Simulation summary

Mg2HfTiN4 (P-1, no. 2), P-1-type ordering / PET-OMAD-S (machine-learned potential) / ΔHf -1.54 eV/atom
PbWSSe3 (Pm, no. 6) / rVV10 / ΔHf -0.28 eV/atom
Zn2PbTe4 (I-42m, no. 121) / LDA / ΔHf -0.12 eV/atom
In3Al4P4As3 (R3m) / LDA (remark: doubtful: it includes the strain energy of another functional's geometry) / ΔHf -0.37 eV/atom
HfZrMoS6 (P-31m) / rev-vdW-DF2 / ΔHf -1.33 eV/atom
ZrPdSi (Pnma, no. 62) / HSE06 (remark: doubtful: it includes the strain energy of another functional's geometry) / ΔHf -1.16 eV/atom
TiCoGa2 (Cmcm, no. 63) / vdW-DF2 / ΔHf -0.21 eV/atom
La2GaAl4Si (Amm2, no. 38) / r2SCAN / ΔHf -0.53 eV/atom
Hf4TiSe5Te5 (P3m1, no. 156) / rev-vdW-DF2 / ΔHf -1.04 eV/atom
rocksalt InP (Fm-3m, no. 225) / r²SCAN+rVV10 / ΔHf -0.11 eV/atom; vs experiment: InP (F-43m): formation enthalpy -70.2 kJ/mol, or -0.3638 eV/atom (298 K, tin solution calorimetry)
NbMoTe4 (P-3m1, no. 164) / r2SCAN (remark: doubtful: it includes the strain energy of another functional's geometry) / ΔHf -0.40 eV/atom
Pb3SnHgSe5 (R3m, no. 160) / r2SCAN / ΔHf -0.50 eV/atom
BaNaSeF (P4/nmm, no. 129) / r2SCAN / ΔHf -2.65 eV/atom
CrMoPAs3 (Cm, no. 8) / PET-OMat-S (machine-learned potential) / ΔHf -0.25 eV/atom
AuPd2SnBi (P3m1) / MACE-MPA-0 (machine-learned potential) / ΔHf -0.05 eV/atom
Pd2B (I4/mcm, no. 140) / PBEsol+SOC (remark: doubtful: it includes the strain energy of another functional's geometry) / ΔHf -0.14 eV/atom